DFT results

Al₂In₂P₂AsSb in Pm, No. 6; PET-OMat-S+D3(BJ) (machine-learned potential); shear modulus (Hill average) 30.29 GPa; Young's modulus (Hill average) 78.19 GPa; highest zone-centre vibration of the computed cell 407.9 cm⁻¹; energy of mixing from In4P2AsSb and Al4P2AsSb in the Pm structure 12.84 meV/atom; Poisson's ratio (Hill average) 0.291; Vickers hardness (empirical estimate) 4.574 GPa
HfZr₃Si₄S₄ in I4mm, No. 107; PET-OMat-S+D3(BJ) (machine-learned potential); shear modulus (Hill average) 102.2 GPa; Young's modulus (Hill average) 243.9 GPa; highest zone-centre vibration of the computed cell 400.9 cm⁻¹; energy of mixing from ZrSiS and HfSiS in the P4/nmm structure 0.400 meV/atom; Poisson's ratio (Hill average) 0.193; longitudinal speed of sound in a polycrystal 6.791 km/s
Co₂NiAg in P3m1, No. 156; EAM (force field); shear modulus (Hill average) 48.63 GPa; Young's modulus (Hill average) 130.9 GPa; elastic constant C11 212.3 GPa; elastic constant C12 122.4 GPa; elastic constant C13 92.70 GPa; elastic constant C33 235.0 GPa
ZnSnO₃ in C2/m, No. 12; MACE-MPA-0+D3(BJ) (machine-learned potential); shear modulus (Hill average) 44.93 GPa; Young's modulus (Hill average) 120.6 GPa
zinc-blende CdSe in F4̄3m, No. 216; PBE+D3(BJ); shear modulus (Hill average) 13.99 GPa; Young's modulus (Hill average) 38.34 GPa; elastic constant C11 59.39 GPa; elastic constant C12 43.92 GPa; elastic constant C44 20.80 GPa; Poisson's ratio (Hill average) 0.370 [experiment: CdSe (F-43m): Young's modulus 53 GPa (film, on GaSb (211)B substrate, nanoindentation); CdSe (P63mc): shear modulus 15.29 GPa (polycrystal, 295 K, from pulse-echo speeds of sound), Poisson's ratio 0.37]
Ag₃In₂BiO₆ in C2/m, No. 12; DFT-PBE; shear modulus (Hill average) 22.59 GPa; Young's modulus (Hill average) 62.85 GPa; highest zone-centre vibration of the computed cell 543.9 cm⁻¹; Poisson's ratio (Hill average) 0.391; longitudinal speed of sound in a polycrystal 4.231 km/s; transverse speed of sound in a polycrystal 1.787 km/s
Sc₄AlInN₆ in C2/m, No. 12; MACE-MPA-0 (machine-learned potential); shear modulus (Hill average) 134.8 GPa; Young's modulus (Hill average) 330.4 GPa; highest zone-centre vibration of the computed cell 617.7 cm⁻¹; energy of mixing from Sc2InN3 and Sc2AlN3 in the Immm structure 4.192 meV/atom
In₃P₂Sb in P3m1, No. 156; PET-OMAD-S (machine-learned potential); shear modulus (Hill average) 24.25 GPa; Young's modulus (Hill average) 63.22 GPa; elastic constant C11 86.93 GPa; elastic constant C12 37.50 GPa; elastic constant C13 32.14 GPa; elastic constant C33 106.1 GPa
CoNi4Al5 in P4/m; MACE-MPA-0 (machine-learned potential); shear modulus (Hill average) 76.06 GPa; Young's modulus (Hill average) 199.1 GPa; elastic constant C11 275.8 GPa; elastic constant C12 95.30 GPa; elastic constant C13 148.6 GPa; elastic constant C33 228.3 GPa
RbC₈ in P6/mmm, No. 191; DFT (LDA); shear modulus (Hill average) 74.50 GPa; Young's modulus (Hill average) 182.9 GPa; elastic constant C11 638.1 GPa; elastic constant C12 98.61 GPa; elastic constant C13 10.21 GPa; elastic constant C33 54.65 GPa
KTl₂Bi₃S₆ in C2/m, No. 12; MACE-MPA-0 (machine-learned potential); shear modulus (Hill average) 19.62 GPa; Young's modulus (Hill average) 50.37 GPa; highest zone-centre vibration of the computed cell 227.0 cm⁻¹; energy of mixing from TlBiS2 and KBiS2 in the R-3m structure -4.197 meV/atom; Poisson's ratio (Hill average) 0.284; longitudinal speed of sound in a polycrystal 3.221 km/s
Cs₅AgS₃ in P6̄2m, No. 189; PET-OMAD-S+D3(BJ) (machine-learned potential); shear modulus (Hill average) 3.87 GPa; Young's modulus (Hill average) 10.73 GPa; elastic constant C11 34.30 GPa; elastic constant C12 29.69 GPa; elastic constant C13 1.04 GPa; elastic constant C33 23.99 GPa
CdHgZn2S4 in Cm; Stillinger-Weber (force field); shear modulus (Hill average) 32.73 GPa; Young's modulus (Hill average) 86.75 GPa; Poisson's ratio (Hill average) 0.326; longitudinal speed of sound in a polycrystal 4.868 km/s; transverse speed of sound in a polycrystal 2.476 km/s; elastic Debye temperature 293.8 K
WHfTi₂O₈ in P2, No. 3; MACE-MPA-0 (machine-learned potential); shear modulus (Hill average) 41.96 GPa; Young's modulus (Hill average) 115.2 GPa; highest zone-centre vibration of the computed cell 684.9 cm⁻¹; energy of mixing from WTi3O8 and WHf3O8 in the C222 structure -0.730 meV/atom; Poisson's ratio (Hill average) 0.373; longitudinal speed of sound in a polycrystal 5.740 km/s
Pb₂ZrTiO₆ in P4/mmm, No. 123; DFT-PBEsol; shear modulus (Hill average) 89.49 GPa; Young's modulus (Hill average) 230.1 GPa; elastic constant C11 298.1 GPa; elastic constant C12 136.7 GPa; elastic constant C13 106.0 GPa; elastic constant C33 317.1 GPa [experiment: PbZr0.5Ti0.5O3 (alloy): shear modulus 30 GPa (ceramic, sample possibly porous)]
Al5As2PSb2 in C2; MACE-MPA-0 (machine-learned potential); shear modulus (Hill average) 32.35 GPa; Young's modulus (Hill average) 83.84 GPa; highest zone-centre vibration of the computed cell 374.1 cm⁻¹; energy of mixing from Al5As3Sb2 and Al5P3Sb2 in the C2 structure 0.764 meV/atom
Ba₅SrGaBiO₂ in Pmm2, No. 25; SevenNet-l3i5 (machine-learned potential); shear modulus (Hill average) 12.66 GPa; Young's modulus (Hill average) 33.30 GPa; highest zone-centre vibration of the computed cell 217.9 cm⁻¹; Poisson's ratio (Hill average) 0.315; longitudinal speed of sound in a polycrystal 2.943 km/s; transverse speed of sound in a polycrystal 1.529 km/s
CdO in F-43m; DFT-PBEsol (remark: doubtful); shear modulus (Hill average) 14.07 GPa; Young's modulus (Hill average) 40.41 GPa; elastic constant C11 111.4 GPa; elastic constant C12 101.9 GPa; elastic constant C44 27.86 GPa; Poisson's ratio (Hill average) 0.436
RuZnB₄ in Pmm2, No. 25; PET-OMat-S (machine-learned potential); shear modulus (Hill average) 77.98 GPa; Young's modulus (Hill average) 207.4 GPa
CuAgZn₄In₂Se₈ in Amm2, No. 38; PET-MAD-S 1.6 (machine-learned potential); shear modulus (Hill average) 22.20 GPa; Young's modulus (Hill average) 58.91 GPa; highest zone-centre vibration of the computed cell 220.5 cm⁻¹; energy of mixing from CuZn2InSe4 and AgZn2InSe4 in the I-42m structure 3.725 meV/atom; Poisson's ratio (Hill average) 0.327; longitudinal speed of sound in a polycrystal 3.962 km/s
In₄Sb₄SeSTe₁₀ in P1, No. 1; PET-OMat-S+D3(BJ) (machine-learned potential); shear modulus (Hill average) 10.55 GPa; Young's modulus (Hill average) 28.68 GPa; highest zone-centre vibration of the computed cell 218.3 cm⁻¹; energy of mixing from In2Sb2SeTe5 and In2Sb2STe5 in the Cm structure 0.231 meV/atom; Poisson's ratio (Hill average) 0.360
CuZnCdScS₄ in I4̄, No. 82; PET-OMat-S+D3(BJ) (machine-learned potential); shear modulus (Hill average) 16.25 GPa; Young's modulus (Hill average) 45.36 GPa; highest zone-centre vibration of the computed cell 355.9 cm⁻¹; energy of mixing from CuZn2ScS4 and CuCd2ScS4 in the I-42m structure 0.589 meV/atom; Poisson's ratio (Hill average) 0.396; longitudinal speed of sound in a polycrystal 4.823 km/s
W₃MoSe₆Te₂ in Pm, No. 6; PET-OMat-S+D3(BJ) (machine-learned potential); shear modulus (Hill average) 32.26 GPa; Young's modulus (Hill average) 80.15 GPa; highest zone-centre vibration of the computed cell 324.2 cm⁻¹; Poisson's ratio (Hill average) 0.242
BiSb₃Se₃Te₃ in Pm, No. 6; PET-OMat-S+D3(BJ) (machine-learned potential); shear modulus (Hill average) 19.54 GPa; Young's modulus (Hill average) 49.55 GPa; Poisson's ratio (Hill average) 0.268